## LuNiSi3 (No. 65)
HSE06+D3 results
Debye temperature θD: 515 K

## half-Heusler titanium cobalt antimonide (No. 216)
vdW-DF-cx results
Ti spin moment: 0.00 μB
Co spin moment: 0.00 μB

## Sr2YTaO6 (strontium yttrium tantalate) (No. 14)
r2SCAN meta-GGA results
total (electronic + ionic) dielectric constant: 26
measured: Sr(Y0.5Ta0.5)O3 (alloy, perovskite): static permittivity = 28 (ceramic, microwave frequency)

## TiN (titanium nitride)
PBE0 results
TO phonon frequency at Γ: 549 cm^-1

## chalcopyrite CuSe2Tl
revPBE results
length of lattice vector a: 6.024 angstrom
unit-cell edge length c: 12.148 angstrom
measured: a = 5.83, c = 11.6 Å (chalcopyrite, 298 K)

## WTe2 (Pmn21)
OFR2 results
W spin moment: 0.00 μB

## 1T-titanium disulfide
r²SCAN0 results
calculated min. direct gap: 1.97 eV

## Al4W (No. 8)
r2SCAN meta-GGA results
ΔEf: -0.2 eV atom⁻¹

## rock-salt strontium sulfide
PBE0 results
calculated min. direct gap: 4.69 eV
measured: smallest direct gap = 4.83 eV (NaCl structure, 2 K, at X)

## pyrite-type nickel diselenide (No. 205)
r²SCAN-L results
Ni spin moment: 0.00 μB

## beta-silver iodide (No. 186)
LAK results
isotropic shear modulus: 5.35 GPa
polycrystalline Young's modulus E: 15.0 GPa
isotropic transverse contraction ratio: 0.405
elastic stiffness constant C11: 33.7 GPa
elastic stiffness constant C12: 24.1 GPa
elastic stiffness constant C13: 21.0 GPa
measured: shear modulus = 4.39 GPa (wurtzite, 298 K, Hill average of measured single-crystal constants, ultrasonic pulse), Young's modulus = 12 GPa (β), Poisson's ratio = 0.413 (wurtzite, 298 K, Hill average of measured single-crystal constants, ultrasonic pulse), C11 = 29.3 GPa (wurtzite, 298 K), C12 = 21.3 GPa (β, single crystal, 298 K, constant electric field), C13 = 19.6 GPa (wurtzite, 298 K)

## TlCl (Pm-3m)
DFT (PBEsol) results
ΔEf: -1.0 eV atom⁻¹
measured: formation enthalpy = -204.1 kJ/mol (298 K)

## YB6 (yttrium hexaboride) (No. 221)
BLYP results
longitudinal sound velocity: 8.60 km/s
shear-wave speed: 4.63 km/s
Debye temperature θD: 652 K
measured: Debye temperature = 570 K (diffraction, x-ray)

## tephroite (manganese orthosilicate)
HSEsol results
remark: in its own antiferromagnetic order
magnetic moment per atom: 0.0 μB per atom

## skutterudite EuOs4Sb12
PBE0 results
ΔEf: -0.3 eV atom⁻¹

## GdB6 (gadolinium hexaboride) (No. 221)
BLYP results
isotropic shear modulus: 97.0 GPa
polycrystalline Young's modulus E: 242 GPa
isotropic transverse contraction ratio: 0.248
elastic stiffness constant C11: 440 GPa
elastic stiffness constant C12: 20.3 GPa
elastic stiffness constant C13: 20.3 GPa
measured: Young's modulus = 209 GPa (polycrystal, 96.7% dense), C11 = 467 GPa (single crystal, 200 K, ultrasonic), C12 = 51 GPa (single crystal, 200 K, ultrasonic)

## beta-gallium(II) sulfide (No. 194), r2SCAN+rVV10 optimized structure
mBJ results
calculated min. direct gap: 2.91 eV
measured: smallest direct gap = 3.05 eV (hexagonal)

## SbF3 (antimony trifluoride) (No. 40)
optB88-vdW results
average volume per atom: 16 Å^3/atom
measured: volume = 16.76 Å³/atom (diffraction)

## CaC2 (calcium carbide) (No. 139)
MS2 results
calculated electronic band gap: 1.9 eV

## zinc-blende GaSb (F-43m)
LAK results
TO phonon frequency at Γ: 215 cm^-1
measured: zone-centre TO phonon = 230 cm⁻¹ (zincblende)

## B3Cd4GdO10 (No. 8)
BLYP results
remark: in its own antiferromagnetic order
magnetic moment per atom: 0.0 μB per atom

## Ce7Ni3 (No. 186)
revPBE+D3 results
remark: it relaxed far from the starting structure
magnetic moment per atom: 0.0 μB per atom

## delta-aluminum oxyhydroxide (No. 31)
r2SCAN meta-GGA results
cohesive energy (Ec): 5.37 eV atom⁻¹

## Ge3Lu5 (No. 193)
vdW-DF-cx results
length of lattice vector a: 8.197 angstrom
unit-cell edge length c: 6.117 angstrom
measured: a = 8.24, c = 6.17 Å (hexagonal)

## In(OH)3 (indium hydroxide) (No. 148)
vdW-DF-cx results
average volume per atom: 9 Å^3/atom

## cerussite (PbCO3) (Pnma)
revTPSS results
length of lattice vector a: 6.136 angstrom
lattice constant b: 5.186 angstrom
unit-cell edge length c: 8.549 angstrom
measured: a = 5.182, b = 8.495, c = 6.144 Å (aragonite type, single crystal, 300 K, Pmcn setting, single-crystal XRD, on the paper's own axes)

## Mn15Si26 (I-42d)
r²SCAN+D4 results
average volume per atom: 12 Å^3/atom
measured: volume = 12.18 Å³/atom (diffraction)

## cubic lutetium dihydride
B3LYP results
ΔEf: -0.7 eV atom⁻¹
measured: formation enthalpy = -208 kJ/mol

## InF3 (R-3c)
optB86b-vdW results
ΔEf: -2.6 eV atom⁻¹
measured: formation enthalpy = -1189.9 kJ/mol (298 K)

## rock-salt KCl (Fm-3m)
revPBE results
average volume per atom: 35 Å^3/atom
measured: volume = 31.08 Å³/atom (298 K, diffraction)

## CrF3 (chromium(III) fluoride) (No. 167)
r²SCAN0 results
length of lattice vector a: 4.987 angstrom
unit-cell edge length c: 13.176 angstrom
measured: a = 4.989, c = 13.219 Å (VF3 type)

## KF (potassium fluoride) (No. 225)
r²SCAN+D4 results
longitudinal sound velocity: 4.85 km/s
shear-wave speed: 2.67 km/s
Debye temperature θD: 326 K
measured: longitudinal speed of sound = 4.63 km/s (NaCl structure, polycrystal, derived from elastic constants and density, VRH average), transverse speed of sound = 2.55 km/s (rock salt, polycrystal), Debye temperature = 336 K (calorimetric, low-temperature limit)